Calculated properties

Calculations on KPN2 (Fd-3m) with HSE06 yield a calculated smallest direct gap of 3.877 eV.
Calculations on V2Ta3 (R-3m) with GGA-PBEsol yield a volume of 16 Å³/atom.
With GGA-PBEsol, we obtain for Ni5Ag (P4/mmm) a lowest optical phonon at the zone centre (negative if imaginary) of 90.19 cm⁻¹.
With MGGAC, we obtain for Pt3TeSe5 (R3) a density of states within about 0.2 eV of the Fermi level of 0.133 states/eV per atom.
Calculations on Ca2La4Sn2PN (I4/mmm) with MS0 yield a density of states within about 0.2 eV of the Fermi level of 0.529 states/eV per atom.
With r²SCAN, we obtain for Cs3RbCu2P2 (Pm) (remark: without LO-TO splitting) a highest zone-center phonon frequency of 340 cm-1.
With GGA-PBEsol, we obtain for NbZr4Zn3 (P4/mmm) a lowest optical phonon at the zone centre (negative if imaginary) of 72.99 cm⁻¹, a resistivity from phonons at 300 K (in the basal plane) of 41.66 μΩ cm, a resistivity from phonons at 300 K (along c) of 119.5 μΩ cm, an electron-phonon coupling constant λ of 0.695 and an electrons' mean free path at 300 K of 2.804 nm.
Calculations on Sr2AlAu (Amm2) with WC yield a volume of 30 Å³/atom.
Calculations on Nb5TaC3N3 (P3m1) with r²SCAN yield a volume of 11 Å³/atom.
With PET-OMat-S (machine-learned potential), we obtain for zinc blende germanium carbide (F-43m) an energy of mixing from Ge and C in the Fd-3m structure of 366.2 meV/atom.
Calculations on Ca2Co4B4ON (Cmmm) (under uniaxial strain of -1.2% in the [100] direction) with CHGNet 0.3.0 (machine-learned potential) yield a lowest optical phonon at the zone centre (negative if imaginary) of -96.01 cm⁻¹.
With HSE06, we obtain for In4GaPAs4 (R3m) a calculated band gap of 0.6 eV.
With PET-OMat-S (machine-learned potential), we obtain for AlB2-type BaGa2 a volume of 29 Å³/atom.
With SevenNet-l3i5 (machine-learned potential), we obtain for Li2Ba2SbBi (P-6m2) a volume of 33 Å³/atom.
When Ti (P63/mmc) is measured, the plasma energy is 2.52 eV (Drude fit by eye to infrared optical constants). With MS1, we obtain for hcp titanium a density of states within about 0.2 eV of the Fermi level of 0.931 states/eV per atom, a mean Fermi velocity of 3.149 10⁵ m/s, a Drude plasma energy (mean over directions) of 3.916 eV, a Drude plasma energy (in the basal plane) of 3.790 eV, a Drude plasma energy (along c) of 4.157 eV and a resistivity times mean free path, ρλ (mean over directions) of 11.90 10⁻¹⁶ Ω m².
Calculations on KAgO2 (C2/c) with r²SCAN yield a volume of 20 Å³/atom.